[r²SCAN] MnScNS (P4/mmm): mean density of states in a window of roughly ±0.2 eV centred on EF = 0.222 states/eV per atom, average Fermi velocity = 6.241 10⁵ m/s, spin polarization near the Fermi level = 13.06 %, largest atomic spin magnetic moment = 4.134 μB
[PBEsol+SOC] Ti3Cu4 (I4/mmm): mean density of states in a window of roughly ±0.2 eV centred on EF = 0.522 states/eV per atom, largest atomic spin magnetic moment = 0.289 μB, maximum absolute local orbital moment = 0.003 μB [expt.: ordered moment = 0.17 μB (single crystal, for Ti, 5 K, single-crystal neutron diffraction)]
[r²SCAN] Al3Cu2 (P-3m1), uniaxial [1-100] strain of +0.8%: mean density of states in a window of roughly ±0.2 eV centred on EF = 0.219 states/eV per atom, elastic strain energy = 0.379 meV per atom, axial stress under uniaxial loading (tensile positive) = 1.139 GPa
[TM] A15 V3Si, +1.5% [110]/[001] shear strain (remark: doubtful: the cell may not be fully relaxed): mean density of states in a window of roughly ±0.2 eV centred on EF = 1.484 states/eV per atom, elastic strain energy = 0.899 meV per atom, shear stress = 1.270 GPa
[GGA-PBEsol] YFe2NiGa4 (R-3m): mean density of states in a window of roughly ±0.2 eV centred on EF = 0.731 states/eV per atom, spin polarization near the Fermi level = -9.94 %, Voigt–Reuss–Hill shear modulus = 62.12 GPa, E_Hill = 159.6 GPa, stiffness matrix element C11 = 250.7 GPa, stiffness matrix element C12 = 94.57 GPa
[HSE] TaNbSn4 (I422), +4.5% biaxial strain in the (110) plane: mean density of states in a window of roughly ±0.2 eV centred on EF = 0.466 states/eV per atom, elastic strain energy = 55.72 meV per atom, average in-plane stress (σxx + σyy)/2 (tensile > 0) = 8.128 GPa
[r²SCAN] BiIn4Au2 (I4mm): mean density of states in a window of roughly ±0.2 eV centred on EF = 0.386 states/eV per atom
[rSCAN] Al4PtIr3 (P2/m): mean density of states in a window of roughly ±0.2 eV centred on EF = 0.324 states/eV per atom